According to DFT-LDA, monoclinic MnMgO2 (C2/m, monoclinic) has a largest spin moment on one atom of 4.277 μB.
According to HSE06 hybrid DFT, MoVSe4 (P-6m2) (-2.25% biaxial strain in the (0001) plane) has a largest spin moment on one atom of 1.230 μB.
At the GGA-PBE level, monoclinic Cr2F5 (C2/c, monoclinic) shows a largest spin moment on one atom of 3.646 μB. In experiments on Cr2F5 (C2/c), the ordered moment is 3.59 μB (for Cr, 2 K, neutron powder diffraction).
According to mBJ, BaMnO3 (R3m) (+4.5% biaxial strain in the (0001) plane, other dimensions held) has a largest spin moment on one atom of 2.560 μB. As measured, unstrained BaMnO3 (hexagonal, P63/mmc) has an ordered moment of 3 μB (for Mn, 1.8 K).
At the WC level, monoclinic Mn4LaRbAs4 (C2/m, monoclinic) shows a largest spin moment on one atom of 3.410 μB.
According to PBE+U, monoclinic VAg2NaF6 (P21/c, monoclinic) has a largest spin moment on one atom of 1.900 μB.
According to PBE+U, orthorhombic V3InO8 (Pnnm, orthorhombic) has a largest spin moment on one atom of 1.860 μB.
According to GGA-PBE, cubic Ni20Zr3B6 (Fm-3m, cubic) has a largest spin moment on one atom of 0.000 μB.
According to GGA-PBEsol, MnCr2O4 (F-43m) (-2% biaxial strain in the (001) plane) has a largest spin moment on one atom of 3.776 μB, an energy relative to the unstrained cell of 5.873 meV/atom and a mean in-plane stress, positive in tension of -4.545 GPa.
At the r2SCAN meta-GGA level, orthorhombic W2Cr2O9 (Fddd, orthorhombic) shows a largest spin moment on one atom of 2.760 μB.
At the PBE+U level, tetragonal CoF2 (P42/mnm, tetragonal) (under biaxial strain of -3.6% in the (001) plane) shows a largest spin moment on one atom of 2.797 μB. Experiment gives unstrained CoF2 (P42/mnm) an ordered moment of 2.57 μB (for Co, at a low temperature).
At the DFT-LDA level, rhombohedral MnCl3 (R3, rhombohedral) shows a largest spin moment on one atom of 4.052 μB.